Computed values

Fe2VSn (Fm-3m) by DFT (r2SCAN) -> atomic volume 13.8 Å³ per atom; vs lab value: volume 13.23 Å³/atom (diffraction)
tetragonal Ga4AgBa2Si3 (P-4m2) by DFT (r2SCAN) -> atomic volume 21.9 Å³ per atom
monoclinic RuInCa2O6 (P21/c) by DFT (r2SCAN) -> atomic volume 12.1 Å³ per atom
rhombohedral Fe2Nd5B6 (R-3m) by DFT (r2SCAN) -> atomic volume 16.5 Å³ per atom; vs lab value: volume 16.09 Å³/atom (diffraction)
triclinic C11H12N2O3S (P-1) by r²SCAN+rVV10 -> atomic volume 9.2 Å³ per atom
triclinic IrNi7Co4 (P-1) by DFT (r2SCAN) -> atomic volume 11.0 Å³ per atom
USn2Se4 (Pbam) by r²SCAN+rVV10 -> atomic volume 30.5 Å³ per atom
monoclinic BiMgO5P (P21/c) by DFT (r2SCAN) -> atomic volume 12.7 Å³ per atom
diaspore-type ScO2H by DFT (r2SCAN) -> atomic volume 9.9 Å³ per atom
orthorhombic AlMgLa2Te5 (Cmc21) by r²SCAN+rVV10 -> atomic volume 30.4 Å³ per atom
monoclinic ZnKSbS3 (P21/m) by r²SCAN+rVV10 -> atomic volume 26.4 Å³ per atom
monoclinic C9H19BN4O5 (Cc) by r²SCAN+rVV10 -> atomic volume 7.7 Å³ per atom
monoclinic NbRbI6 (C2/c) by r²SCAN+rVV10 -> atomic volume 39.2 Å³ per atom
Fr2Pd3NpS6 (Fmmm) by r²SCAN+rVV10 -> atomic volume 26.6 Å³ per atom
orthorhombic GaPd5Mn2 (Pbam) by DFT (r2SCAN) -> atomic volume 14.7 Å³ per atom
orthorhombic Zn5NiLa6 (Immm) by DFT (r2SCAN) -> atomic volume 25.6 Å³ per atom
monoclinic PuMnNa2Se4 (P2/m) by DFT (r2SCAN) -> atomic volume 24.3 Å³ per atom
monoclinic YAgI4O12 (Cc) by r²SCAN+rVV10 -> atomic volume 14.9 Å³ per atom
orthorhombic ReTb2C2 (Pnma) by DFT (r2SCAN) -> atomic volume 16.7 Å³ per atom
KZnTiSe3 (P21/m) by r²SCAN+rVV10 -> atomic volume 24.5 Å³ per atom
orthorhombic MnZr3N (Cmcm) by DFT (r2SCAN) -> atomic volume 17.3 Å³ per atom
monoclinic AlPSe (P21/m) by r²SCAN+rVV10 -> atomic volume 25.0 Å³ per atom
orthorhombic MoSi (Pnma) by DFT (r2SCAN) -> atomic volume 14.0 Å³ per atom
tetragonal Cr2CuBiO8 (I-4m2) by r²SCAN+U -> atomic volume 13.2 Å³ per atom
monoclinic ZnCr2P2O8 (C2/c) by r²SCAN+U -> atomic volume 12.2 Å³ per atom
cubic MnKRbF6 (F-43m) by r²SCAN+U -> atomic volume 16.0 Å³ per atom
La6RuSn2 (P-62m) by DFT (r2SCAN) -> atomic volume 31.4 Å³ per atom
monoclinic Mo2TiSr3O9 (C2) by r²SCAN+U -> atomic volume 12.6 Å³ per atom
monoclinic ScCuCaS3 (P21/m) by DFT (r2SCAN) -> atomic volume 19.5 Å³ per atom
FrAuS (Cmcm) by r²SCAN+rVV10 -> atomic volume 34.0 Å³ per atom
cubic NbPdBa2O6 (Fm-3m) by DFT (r2SCAN) -> atomic volume 13.7 Å³ per atom
tetragonal Ga4Pd3RhSr2 (P-4m2) by DFT (r2SCAN) -> atomic volume 19.6 Å³ per atom